| formula | symmetry | case | measured | method | bulk modulus B [GPa] |
|---|---|---|---|---|---|
| trigonal ZrAl$_{4}$C$_{4}$ | P$\bar{3}$m1, trigonal | - | - | r²SCAN | 185 |
| Gd3B2N4 | Immm | - | - | r²SCAN | 165 |
| rhombohedral NaSnCl$_{3}$ | R3c, rhombohedral | - | - | r²SCAN | 9 |
| orthorhombic ScMnB$_{2}$ | Pnma, orthorhombic | no spin | - | r²SCAN | 210 |
| CaNbN₂ | R-3m | - | - | r²SCAN | 206 |
| tetragonal LuCo$_{4}$B$_{4}$ | P4$_{2}$/n, tetragonal | - | - | r²SCAN | 233 |
| α-quartz SiO2 | P3221 | - | bulk modulus = 37 GPa (α-quartz) | r²SCAN | 38 |
| orthorhombic ordered Hf$_{0.5}$Ti$_{0.5}$O$_{2}$ | Pca2$_{1}$, orthorhombic | - | Hf0.5Ti0.5O2 (columbite-type (alpha-PbO2), disordered cations, Pbcn): bulk modulus = 147 GPa (ceramic, 300 K, high-pressure x-ray diffraction) | r²SCAN | 156 |
| tetragonal NaSr$_{2}$AuO$_{4}$ | P4/mmm, tetragonal | - | - | r²SCAN | 94 |
| monoclinic SmNbO$_{4}$ | P2$_{1}$/c, monoclinic | - | - | r²SCAN | 143 |
| trigonal CaLa$_{4}$Ti$_{4}$O$_{15}$ | P$\bar{3}$c1, trigonal | - | - | r²SCAN | 171 |
| monoclinic CsSbS$_{2}$ | Cm, monoclinic | - | - | r2SCAN+rVV10 | 27 |
| monoclinic CaHgOCl$_{2}$ | C2/m, monoclinic | - | - | r2SCAN+rVV10 | 32 |
| tetragonal MgCrHf$_{2}$N$_{4}$ | I$\bar{4}$m2, tetragonal | - | - | r²SCAN | 222 |
| hexagonal AcBO$_{3}$ | P6$_{3}$mc, hexagonal | - | - | r²SCAN | 87 |
| monoclinic Sr$_{2}$HoSbO$_{6}$ | P2$_{1}$/c, monoclinic | - | - | r²SCAN | 149 |
| monoclinic RbTlTeO$_{3}$ | P2$_{1}$/c, monoclinic | - | - | r2SCAN+rVV10 | 21 |
| trigonal Ni$_{2}$Ga$_{3}$ | P$\bar{3}$m1, trigonal | - | - | r²SCAN | 144 |
| tetragonal Mg$_{2}$ZnF$_{6}$ | P4$_{2}$/mnm, tetragonal | - | - | r²SCAN | 109 |
| tetragonal Yb$_{2}$InSn$_{2}$ | P4bm, tetragonal | - | - | r²SCAN | 48 |
| K2NiSe2 | Immm | - | - | r2SCAN+rVV10 | 36 |
| monoclinic Na$_{2}$Ge$_{2}$O$_{5}$ | P2$_{1}$/c, monoclinic | - | - | r²SCAN | 42 |
| ThIr2Si2 | P4/nmm | - | - | r²SCAN | 204 |
| KSrSb | Pnma | - | - | r2SCAN+rVV10 | 22 |